DFT results

compound & symmetry & system & theory & remark & result & measured \\
\hline
ordered InSb$_{0.6}$As$_{0.4}$ & I$\bar{4}$m2 & biaxial ε$_∥$ = -0.75%, (001) plane & PBE & - & ε$_⊥$ (normal to the (001) plane) 0.784 % & - \\
cubic barium zirconium oxide & - & biaxial ε$_∥$ = +0.8%, (110) plane & HSE06@PBE & - & calculated VBM–CBM gap 4.9 eV & unstrained BaZrO3 (cubic perovskite, Pm-3m): band gap 5.3 eV \\
N3 Ta2 Zr1 & I4/mmm & - & r2SCAN & - & atomic volume 11 A^3/atom & - \\
B2 TiRh & Pm-3m & - & LDA & doubtful & mean carrier speed at the Fermi energy 3.279 10⁵ m/s & - \\
HgZn3Se2Te2 & P3m1 & +3% biaxial strain in the (0001) plane & Stillinger-Weber (force field) & - & elastic strain energy 14.62 meV/atom; mean in-plane normal stress in the tension-positive convention 2.788 GPa & - \\
ZrMoN2 & C2/m & - & LDA & doubtful: it includes the strain energy of another functional's geometry & ΔH$_f$ -1.5 eV per atom & - \\
2H-CuInO2 & P63/mmc & -1.6% biaxial strain in the (11-20) plane & PET-MAD-S 1.6 (machine-learned potential) & - & atomic volume 13 A^3/atom & unstrained CuInO2 (R-3m): volume 13.60 Å³/atom (diffraction) \\
Ba2 O6 Ru1 V1 & P4/mmm & strained +3.6% in shear between [100] and [001] & LDA & doubtful & spin polarization P close to the Fermi level 3.04 % & - \\
wurtzite magnesium telluride & - & biaxial ε$_∥$ = -4.5%, (0001) plane & MACE-MPA-0+D3(BJ) (machine-learned potential) & - & elastic strain energy 33.48 meV/atom; mean in-plane normal stress in the tension-positive convention -3.751 GPa & - \\
Al3 Co1 & R$\bar{3}$m & - & PET-OMat-S (machine-learned potential) & - & softest optical mode frequency at q = 0 (negative if unstable) 116.5 cm-1 & - \\
Li2TeO3 & Cc & - & r2SCAN & doubtful: it includes the strain energy of another functional's geometry & ΔH$_f$ -1.7 eV per atom & - \\
klockmannite cupric selenide & P6$_3$/mmc & biaxial ε$_∥$ = -0.75%, (0001) plane & MACE-MPA-0 (machine-learned potential) & - & elastic strain energy 1.177 meV/atom; mean in-plane normal stress in the tension-positive convention -1.236 GPa & - \\